Ce$_4$Pu$_3$O$_{12}$ (P-1) / r²SCAN+U / atomic volume: 15.5 Å³/atom
Zr$_5$Mn (Cmmm) / r2SCAN / atomic volume: 21.1 Å³/atom
Tl2Cu(SeO3)2 (C2/m) / r²SCAN+rVV10 / atomic volume: 17.1 Å³/atom
C$_{11}$H$_{12}$N$_2$O$_2$ (P-1) / r²SCAN+rVV10 / atomic volume: 9.0 Å³/atom
NdZn (Pm-3m) / r2SCAN / atomic volume: 24.7 Å³/atom [lab value: volume = 24.45 Å³/atom (diffraction)]
Sc$_3$RuCu$_2$ (Cmmm) / r2SCAN / atomic volume: 16.8 Å³/atom
VOF$_3$ (Pc) / r²SCAN+rVV10 / atomic volume: 12.2 Å³/atom [lab value: VOF3 (P21/c): volume = 13.02 Å³/atom (183 K, diffraction)]
SrPd$_5$As$_3$ (Cmcm) / r2SCAN / atomic volume: 18.5 Å³/atom
Ba$_8$MgIn$_2$ (Immm) / r2SCAN / atomic volume: 47.0 Å³/atom
BaAg$_2$InSn (Imm2) / r2SCAN / atomic volume: 27.2 Å³/atom
Cs$_2$SrIrO$_6$ (Fm-3m) / r2SCAN / atomic volume: 16.8 Å³/atom
Nb2V2W (Cmcm) / r2SCAN / atomic volume: 15.7 Å³/atom
Nb$_4$GaC$_2$ (R-3m) / r2SCAN / atomic volume: 14.4 Å³/atom
Br9Li2Rb3U (P-3m1) / r²SCAN+U / atomic volume: 33.8 Å³/atom
Co$_2$FeAl (P4/mmm) / r2SCAN / atomic volume: 11.4 Å³/atom
Ba$_2$NBr (R3m) / r²SCAN+rVV10 / atomic volume: 28.4 Å³/atom
KCeAlS$_4$ (P2$_1$/m) / r²SCAN+rVV10 / atomic volume: 24.8 Å³/atom
SrSnTe$_3$ (Pnma) / r²SCAN+rVV10 / atomic volume: 32.3 Å³/atom
NaTl2SnCl5 (Cmc21) / r²SCAN+rVV10 / atomic volume: 28.7 Å³/atom
La2SbN (Pnma) / r²SCAN+rVV10 / atomic volume: 27.4 Å³/atom
MnGeO (P1) / r2SCAN / atomic volume: 14.8 Å³/atom
MgNiRh$_4$In$_2$ (P4/mmm) / r2SCAN / atomic volume: 15.1 Å³/atom
Tl$_2$UPuBr$_8$ (P2/m) / r²SCAN+U / atomic volume: 39.9 Å³/atom
La5As4P (Immm) / r²SCAN+rVV10 / atomic volume: 29.1 Å³/atom